Within MACE-MPA-0 (machine-learned potential), HgTl<sub>2</sub>SnI<sub>4</sub>(010) surface [C2/m] (7.0 Å thick film) is found to have a surface energy per unit area of 0.14 J/m2. Within PBEsol, Ca<sub>2</sub>MgO<sub>3</sub>(001) surface [Immm] (9.8 Å thick film) is found to have a VBM depth below vacuum of 3.42 eV. Within r²SCAN, TaIrRh(10-10) surface [P6<sub>3</sub>/mmc] (11.4 Å thick film) is found to have an electron work function of 3.92 eV. Within SevenNet-l3i5+D3(BJ) (machine-learned potential), a V<sub>Hf</sub><sup>×</sup> center (site 1 of 2) in Hf<sub>2</sub>ZrTiS<sub>8</sub> [P3m1] (36-atom simulation cell, with respect to the elemental phases) is found to have a ΔE<sub>f</sub> of 7.41 eV. Within WC, cadmium pyroniobate (Cd<sub>2</sub>Nb<sub>2</sub>O<sub>7</sub>) [C2/m] is found to have a volume of 15.4 Å³ per atom. Experimentally, Cd2Nb2O7 (Fd-3m) has a volume of 12.67 Å³/atom (diffraction). Within PBEsol, the (11-20) surface of Y2CF2 [P-3m1] (5.4 Å film) is found to have a VBM depth below vacuum of 2.95 eV. Within HSE06, a (100) slab of AuCu<sub>2</sub>In<sub>4</sub> (around 11 Å in thickness, indices relative to the ordered structure's axes) (remark: doubtful) is found to have a density of states within about 0.2 eV of the Fermi energy of 0.364 states/eV per atom. Within PBEsol, CaRuAsF(100) surface [P4/nmm] (8.1 Å thick film) is found to have a density of states within about 0.2 eV of the Fermi energy of 0.404 states/eV per atom.